Within PBEsol, SrLaPt2As2 in P-3m1, No. 164 is found to have a bulk modulus of 93 GPa.
Within HSE06+D3(BJ), Pt4S3Se5 in P3m1 (+1% biaxial strain in the (0001) plane) (remark: doubtful: it relaxed to a cell whose proportions differ from the given one's by over 8%) is found to have a volume of 18.3 Å³ per atom.
Within r2SCAN+D3(BJ), HfZrSe2Te2 in Cm, No. 8 ((100) in-plane biaxial strain of +1.5%) is found to have a lattice constant a of 14.58 Å, a lattice constant b of 3.933 Å, a lattice constant c of 6.810 Å, a density of 6.566 g/cm³, a mean distance to the nearest neighbour of 2.751 Å and a shortest distance from Zr to its first shell of neighbours of 2.697 Å.
Within HSE06, Lu3SnC in Pm-3m, No. 221 is found to have a calculated band gap of 0.00 eV.
Mo2Ru4AgAl in R-3m, No. 166 (-1.2% [0001] uniaxial strain) was studied in r²SCAN, where its lattice constant a equals 4.351 Å, its lattice constant c equals 21.05 Å, its density equals 10.55 g/cm³, its mean distance to the nearest neighbour equals 2.566 Å, its shortest distance from Mo to its first shell of neighbours equals 2.582 Å and its longest distance from Mo to its first shell of neighbours equals 3.091 Å.
CuIn3As2Se2 in P-4m2 was studied in SCAN0, where its calculated band gap equals 1.10 eV.
Nb2GaAl3 in R-3m, No. 166 (under 9 GPa) was studied in MACE-MPA-0 (machine-learned potential), where its volume equals 15.3 Å³ per atom.
Within AM05, GaSb4P2As3 in I-4m2 is found to have a density of states within about 0.2 eV of the Fermi level of 0.340 states/eV per atom.
Experiment gives unstrained Bi2WO6 (orthorhombic Aurivillius, Pca21) a highest zone-centre phonon of 816 cm⁻¹ (powder, 300 K, Raman). Within PBEsol, Bi2WO6 in Aea2, No. 41 (uniaxially strained by -2.25% along [010], zero transverse strain) (remark: without LO-TO splitting) is found to have a top optical phonon of 977 cm⁻¹.
Sr2ZnSi3 in Cm was studied in r²SCAN, where its volume equals 22.6 Å³ per atom.
Within r²SCAN, BaPtBiO6 in P312, No. 149 (-0.5% [11-20] uniaxial strain) is found to have a lowest optical phonon at the zone centre (negative if imaginary) of 88.32 cm⁻¹.
Within PBEsol, InAl2GaBAs5 in Cm, No. 8 ((001) in-plane biaxial strain of +3%) is found to have a calculated band gap of 0.47 eV.